## Pb2SiO4 (space group I4/mmm)
PBE results
hole eff. mass (directional harmonic avg.): 0.890 m_0

## rhombohedral GeTi3O8 (space group R3m, No. 160)
PBEsol results
computed direct band gap: 3.514 eV

## high-temperature tetragonal La2NiO4, at 2 gigapascals
PBEsol results
density of states N(E) averaged over approximately EF ± 0.2 eV: 0.431 states/eV per atom
spin polarization near the Fermi level: -77.34 %
largest atomic spin magnetic moment: 0.875 Bohr magnetons
measured: La2NiO4 (phase not stated) at ambient pressure: ordered moment = 1.68 μB (for Ni, neutron diffraction)

## monoclinic Ni3Zn3Ge2 (space group Pm, No. 6)
LDA results
density of states N(E) averaged over approximately EF ± 0.2 eV: 0.390 states/eV per atom

## Hf2SSe3, free-standing 2D crystal, isotropic in-plane strain of +6%
PBE results
electron affinity: 4.87 eV

## CsLiClBr (space group R3m)
WC results
lowest zone-center optical phonon frequency (negative if imaginary): 66.05 cm^-1

## monoclinic MgHfSi2O7 (space group C2, No. 5), uniaxial strain ε = -3% along [010]
PBE results
remark: doubtful
hole eff. mass (directional harmonic avg.): 2.409 m_0

## monoclinic Zr4Ni4GeSi3 (space group Pm, No. 6), at the lattice parameters of Ti4Ni4GeSi3
WC results
density of states N(E) averaged over approximately EF ± 0.4 eV: 0.422 states/eV per atom

## monoclinic Pt3Se4Te2 (space group C2/m, No. 12), at 1.5 gigapascals
PBE results
longest center-to-vertex distance in the Pt coordination polyhedron: 2.672 Å
dilatation ΔV/V: -4.864 %

## molybdenum disulfide, free-standing 2D crystal, isotropic in-plane strain of -0.8%
PET-OMAD-S (machine-learned potential) results
remark: without LO-TO splitting
top zone-centre optical mode: 465 cm^-1

## TiCoNiSi6 (space group P3m1), +1% uniaxial strain along [11-20]
PBE results
mean transverse strain ε_trans: -0.329 %

## orthorhombic SiGe (space group Pmm2, No. 25)
r2SCAN results
Voigt–Reuss–Hill shear modulus: 62.87 GPa
Hill-averaged Young's modulus: 151.0 GPa
Poisson's ratio (Voigt–Reuss–Hill average): 0.201
calculated Vickers hardness (empirical relation): 9.493 GPa
longitudinal sound speed in the polycrystalline material: 6.549 km s⁻¹

## tetragonal Pb2TiRuO6 (space group I4/m, No. 87), uniaxial strain ε = -0.8% along [001]
r2SCAN results
atomic volume: 12.2 Å3/atom

## tetragonal Ca2SbTaO6 (space group I4/m, No. 87), at 2 gigapascals
r2SCAN+D3(BJ) results
atomic volume: 13.3 Å3/atom

## BaPbZr2O6 (space group Pmm2), +6.75% shear strain between [001] and [100]
PBE results
me*: 0.66 m_0

## wurtzite cadmium sulfide, under biaxial strain of +1.6% in the (0001) plane, other dimensions fixed
PBEsol results
computed direct band gap: 0.909 eV
measured: unstrained CdS (P63mc): band gap = 2.4 eV (295 K)

## ScTaO4 (space group P-4m2), on the lattice of VTaO4
PBEsol results
hole eff. mass (directional harmonic avg.): 1.070 m_0

## monoclinic InGa3O6 (space group Cm, No. 8), (100)-plane biaxial strain: +2.4%
PBE results
energy relative to the unstrained structure: 5.900 meV per atom
average in-plane stress (tensile positive): 3.252 GPa

## trigonal Hf6O (space group P-31c, No. 163), (0001)-plane biaxial strain: +2%
PBEsol results
atomic volume: 19.4 Å3/atom

## Ga3SbAs2 (space group P3m1)
PET-MAD-S 1.6 (machine-learned potential) results
Voigt–Reuss–Hill shear modulus: 36.58 GPa
Hill-averaged Young's modulus: 90.74 GPa
elastic tensor component C11: 111.4 GPa
elastic tensor component C12: 33.61 GPa
elastic tensor component C13: 27.63 GPa
elastic tensor component C33: 123.9 GPa

## anatase titanium dioxide, under biaxial strain of -3% in the (110) plane, other dimensions fixed
GW (G0W0@PBE) results
computed direct band gap: 4.052 eV
measured: unstrained TiO2 (anatase, I41/amd): smallest direct gap = 3.5 eV

## orthorhombic TiTaSiGe (space group Pmmm, No. 47), (001)-plane biaxial strain: +2.25%
PBEsol results
lattice parameter a: 3.653 Å
b-axis length: 4.694 Å
length of lattice vector c: 7.359 Å
density: 8.671 g/cm^3
⟨dNN⟩: 2.578 Å
distance from tantalum to the closest atom in its first coordination shell: 2.621 Å

## MnAuSb (space group F-43m)
PBEsol results
remark: not the ground state
total magnetic moment per atom: 1.52 Bohr magnetons per atom

## monoclinic SnGeSb4Te8 (space group C2/m, No. 12), (100)-plane biaxial strain: +2%
rev-vdW-DF2 results
longest center-to-vertex distance in the Sb coordination polyhedron: 3.274 Å
strain perpendicular to the (100) plane: -2.183 %

## orthorhombic W2MoSi6 (space group C222, No. 21), at 5 gigapascals
PBEsol results
lattice parameter a: 4.543 Å
b-axis length: 7.877 Å
length of lattice vector c: 6.551 Å
density: 8.956 g/cm^3
⟨dNN⟩: 2.539 Å
distance from tungsten to the closest atom in its first coordination shell: 2.555 Å

## WMoN2 (space group P3m1), +2% biaxial strain in the (0001) plane
PBE results
atomic volume: 10.5 Å3/atom

## trigonal MgAgFeF6 (space group P321, No. 150)
r2SCAN results
largest atomic spin magnetic moment: 4.290 Bohr magnetons

## orthorhombic Al2PAs (space group Pmn2_1, No. 31)
LDA results
computed band gap: 1.24 eV

## WC-type niobium nitride (space group P-6m2, No. 187), under biaxial strain of +2.25% in the (0001) plane, other dimensions fixed
rev-vdW-DF2 results
density of states N(E) averaged over approximately EF ± 0.2 eV: 0.127 states/eV per atom
energy relative to the unstrained structure: 25.40 meV per atom
average in-plane stress (tensile positive): 15.82 GPa

## tetragonal Ge2Si (space group I-4m2, No. 119), (110)-plane biaxial strain: -1%
Tersoff (force field) results
lowest zone-center optical phonon frequency (negative if imaginary): 135.3 cm^-1

## orthorhombic YSc2N3 (space group Cmcm, No. 63), ε = -2.25% along [010], all other strain components zero
r2SCAN results
me*: 0.39 m_0

## cristobalite-type boron arsenate
LDA results
atomic volume: 11.0 Å3/atom
measured: volume = 11.26 Å³/atom (diffraction)